Compound & Symmetry & Case & expt. & Functional & Average volume per atom [Å^3/atom] \\
\hline
NbV$_{2}$B$_{6}$ & No. 166 & - & - & PBEsol & 8.2 \\
TiO & No. 194 & - & TiO (Fm-3m): volume = 9.89 Å³/atom (diffraction) & WC & 9.4 \\
hexagonal Li$_{3}$P & No. 194 & biaxially strained by +0.5% in the (11$\bar{2}$0) plane & unstrained Li3P (P63/mmc): volume = 14.63 Å³/atom (167 K, diffraction) & PBE+D3 & 14.3 \\
zinc-blende CdS & F-43m & -1% biaxial strain in the (111) plane & unstrained CdS (F-43m): volume = 24.81 Å³/atom (diffraction) & PBEsol & 24.6 \\
epsilon-Ti$_{2}$N & No. 136 & biaxially strained by +2.4% in the (001) plane & unstrained Ti2N (P42/mnm): volume = 12.37 Å³/atom (diffraction) & PBE & 12.9 \\
ScAlN$_{2}$ & No. 12 & - & - & PET-OMAD-S (machine-learned potential) & 11.4 \\
zinc-blende ZnO & - & - & ZnO (P63mc): volume = 11.90 Å³/atom (298 K, diffraction) & PBE & 12.4 \\
HfZrBSi & No. 123 & - & - & PBEsol & 16.5 \\
3C-SiC & No. 216 & at a pressure of 8 GPa & SiC (F-43m) at ambient pressure: volume = 10.35 Å³/atom (diffraction) & MEAM (force field) & 10.0 \\
TiTaNbC$_{3}$ & No. 107 & - & - & PBE & 10.9 \\
Rb & Im-3m & at 6 GPa & Rb (Im-3m) at ambient pressure: volume = 87.10 Å³/atom (5 K, diffraction) & PET-OMAD-S (machine-learned potential) & 42.8 \\
magnesite (MgCO3) & R-3c & at 3 GPa & MgCO3 (R-3c) at ambient pressure: volume = 9.31 Å³/atom (297 K, diffraction) & PET-MAD-S 1.6 (machine-learned potential) & 9.0 \\
rock-salt NaF & Fm-3m & +1% uniaxial strain along [111] & unstrained NaF (Fm-3m): volume = 12.49 Å³/atom (341 K, diffraction) & r2SCAN+D3(BJ) & 12.0 \\
rock-salt ScSb & Fm-3m & +0.5% biaxial strain in the (110) plane & unstrained ScSb (Fm-3m): volume = 25.14 Å³/atom (diffraction) & PBEsol & 24.6 \\
Hf$_{2}$CuAl & No. 225 & - & - & PBEsol & 17.3 \\
SbAl & No. 59 & - & SbAl (F-43m): volume = 28.86 Å³/atom (diffraction) & MACE-MPA-0 (machine-learned potential) & 25.2 \\
TiWMoAl$_{5}$ & No. 123 & - & - & PBEsol & 15.2 \\
hexagonal GaP & - & - & GaP (F-43m): volume = 20.24 Å³/atom (diffraction) & rSCAN & 20.5 \\
SrHCl & P4/nmm & - & volume = 19.55 Å³/atom (diffraction) & PET-OMAD-S (machine-learned potential) & 18.8 \\
fluorite-type CoSi2 & Fm-3m & -1% uniaxial strain along [001] & unstrained CoSi2 (Fm-3m): volume = 12.87 Å³/atom (diffraction) & RPBE & 13.0 \\
MoGe & No. 187 & - & - & PBEsol & 15.5 \\
MgCNi$_{3}$ & No. 221 & biaxially strained by -1% in the (001) plane & - & LDA & 10.3 \\
NbC & No. 187 & - & NbC (Fm-3m): volume = 11.16 Å³/atom (diffraction) & r2SCAN & 11.6 \\
zinc-blende CdTe & No. 216 & biaxially strained by +1% in the (001) plane & unstrained CdTe (F-43m): volume = 34.01 Å³/atom (diffraction) & LDA & 32.8 \\
ε-ZrH$_{2}$ & No. 139 & - & volume = 9.09 Å³/atom (diffraction) & r2SCAN & 9.2 \\
BN & P-6m2 & - & BN (F-43m): volume = 5.91 Å³/atom (diffraction) & rev-vdW-DF2 & 8.9 \\
Ta3NbRu4Sb4 & P-43m & - & - & PBEsol & 19.1 \\
rutile PtO2 & P42/mnm & - & - & PET-OMAD-S (machine-learned potential) & 10.8 \\
GaAlN$_{2}$ & No. 123 & - & - & LDA & 8.7 \\
Ba$_{2}$Cl$_{3}$F & No. 224 & - & - & LDA & 28.0 \\
LiI & P63mc & - & LiI (Fm-3m): volume = 27.00 Å³/atom (diffraction) & SCAN & 32.4 \\
rock-salt TiN & No. 225 & biaxially strained by +0.5% in the (110) plane & unstrained TiN (Fm-3m): volume = 9.51 Å³/atom (diffraction) & MEAM (force field) & 9.7 \\